DFT results

According to PBE+D3(BJ), BiSb3SeTe5 (Cm, #8) has a mean atomic volume of 31 A^3/atom.
According to PBE, rock-salt HfN (Fm-3m, #225) (-2% uniaxial deformation along [001]) has a calculated E_gap of 0.0 eV. Measurements on unstrained HfN (Fm-3m) find a band gap of 0 eV (a metal, no gap).
According to BLYP, MnCoFe2 (R3m, #160) (using the Fe2CoPt cell parameters) has a calculated E_gap of 0.0 eV.
According to rev-vdW-DF2, Al8Te2Se3S3 (Cm) (-1.5% biaxial strain in the (100) plane) has a calculated lowest direct bandgap of 0.992 eV.
At the SevenNet-l3i5 (machine-learned potential) level, Cd2Hg2S3Se (P3m1, #156) shows a ΔHf of -0.4 eV per atom.
According to SCAN, AlTa4GeC2 (P-6m2, #187) (remark: doubtful: it includes the strain energy of another functional's geometry) has a ΔHf of -0.5 eV per atom.
According to PBE, Hf3GeO8 (Pmm2) (on the lattice of Hf3SnO8) has an average nearest-neighbor distance ⟨dNN⟩ of 1.975 Å and a Ge-site bond length averaged over the 4 nearest neighbours of 1.923 Å.
According to MACE-MPA-0 (machine-learned potential), NbTaN2 (P-6m2, #187) (+2.4% uniaxial deformation along [1-100]) has a mean atomic volume of 11 A^3/atom.
At the PBE level, SnZnPAs (Pmm2, #25) (+1% uniaxial deformation along [010]) shows a lattice constant a of 4.123 Å, a lattice parameter b of 4.173 Å, a lattice constant c of 5.773 Å, a ρ of 4.848 g/cm³, an average nearest-neighbor distance ⟨dNN⟩ of 2.473 Å and a smallest first-neighbour distance of arsenic of 2.481 Å.
At the LDA level, CaCu5-type Cu5Y ((0001) in-plane biaxial strain of -1.5%, no out-of-plane cell relaxation) shows a calculated E_gap of 0.0 eV.
At the r2SCAN level, a two-dimensional crystal of PtSnS2Se2 (in-plane uniaxial ε = +1%, ⊥ shortest lattice translation) shows a lateral strain ε_lat (in-plane) of -0.199 %.
At the PBE level, zeta-Mn2N (+1.2% uniaxial deformation along [001]) shows a lattice constant a of 4.373 Å, a lattice parameter b of 5.526 Å, a lattice constant c of 4.874 Å, a ρ of 6.987 g/cm³, an average nearest-neighbor distance ⟨dNN⟩ of 1.924 Å and a smallest first-neighbour distance of manganese of 1.924 Å. As measured, unstrained Mn2N (phase not stated) has a density of 6.51 g/cm³ (X-ray).
At the non-SCC DFTB (tight binding) level, fluorite-type SiO2 shows a total energy with respect to the anatase phase of 1283 meV atom⁻¹.
At the PBE+D3 level, Ga2BAs3 (P3m1, #156) (under biaxial strain of +2.4% in the (10-10) plane) shows a total energy per atom referenced to zero strain of 12.13 meV atom⁻¹ and an average in-plane stress (tensile positive) of 3.824 GPa.
At the PET-OMAD-S (machine-learned potential) level, K6Cl5I (Cmmm, #65) (remark: without LO-TO splitting) shows a highest Γ-point phonon frequency of 184 cm^-1.
According to SevenNet-l3i5 (machine-learned potential), PbS (Cmcm) (remark: doubtful: it includes the strain energy of another functional's geometry) has a ΔHf of -0.5 eV per atom. Experimentally, PbS (Fm-3m) has a formation enthalpy of -100.4 kJ/mol, or -0.5203 eV/atom (298 K).
According to PBE+D3(BJ), BiAsPI (P3m1, #156) (using the BiSbPI cell parameters) has a N(E) within ~0.4 eV of EF of 0.425 states/eV per atom.
According to PBE, Sn2SrCaO6 (P4/mmm, #123) (at a pressure of 12 GPa) has a calculated lowest direct bandgap of 2.538 eV.
At the PET-MAD-S 1.6 (machine-learned potential) level, GeSi3O8 (C2, #5) (under biaxial strain of +4.5% in the (001) plane) shows a mean atomic volume of 16 A^3/atom.
According to LDA (VWN), body-centered cubic Ni has a magnetic moment of 0.4 Bohr magnetons per atom. In the lab, Ni (bcc, Im-3m) shows a saturation moment per atom of 0.52 μB (film, grown on GaAs(100), thickness up to 3.5 nm).
At the PET-OMat-S (machine-learned potential) level, HgCdS2 (P3m1) shows a bulk modulus B of 51 GPa.
At the SCAN level, InS (Fm-3m, #225) shows a N(E) within ~0.2 eV of EF of 0.467 states/eV per atom, an avg. Fermi velocity vF of 7.971 10⁵ m/s, an arithmetic mean of the Voigt and Reuss shear moduli of 12.34 GPa, a polycrystalline Young's modulus (Hill) of 34.87 GPa, a C11 of 76.33 GPa and a C12 of 62.18 GPa.
At the optB88-vdW level, PtZrSe4 (P2/m, #10) shows a calculated E_gap of 0.2 eV.
According to r2SCAN, wurtzite SiGe (remark: doubtful: it includes the strain energy of another functional's geometry) has a relative energy E_rel (reference: I-4m2 structure) of -416.7 meV atom⁻¹.
At the PBEsol level, Sb4Se3Te3 (C2/m, #12) shows a mean atomic volume of 29 A^3/atom.
According to PET-MAD-S 1.6 (machine-learned potential), CuInAl (Fmmm) has a ΔHf of 0.0 eV per atom.
At the PBE level, Al5V (R-3c, #167) (under biaxial strain of +2% in the (0001) plane) shows a calculated E_gap of 0.0 eV.
At the MACE-MPA-0 (machine-learned potential) level, SnGe2N4 (P21/m, #11) (under biaxial strain of -1% in the (100) plane) shows a total energy per atom referenced to zero strain of 2.218 meV atom⁻¹ and an average in-plane stress (tensile positive) of -2.531 GPa.
According to PBEsol, Ca4PSbO (I4mm, #107) ((001) in-plane biaxial strain of +1.6%, no out-of-plane cell relaxation) has an average nearest-neighbor distance ⟨dNN⟩ of 2.583 Å, a smallest first-neighbour distance of phosphorus of 2.876 Å and a longest P–X distance (X = first-shell neighbor) of 3.290 Å.
At the rVV10 level, Sn4C3Ge (P3m1, #156) shows a N(E) within ~0.2 eV of EF of 0.231 states/eV per atom.
At the PBEsol level, Mg3Zn5O8 (Pm) (Pm order with 54% unlike pairs) shows a ΔHf of -2.0 eV per atom.
At the r2SCAN level, ScInO3 (P63/mmc) shows a calculated E_gap of 2.6 eV.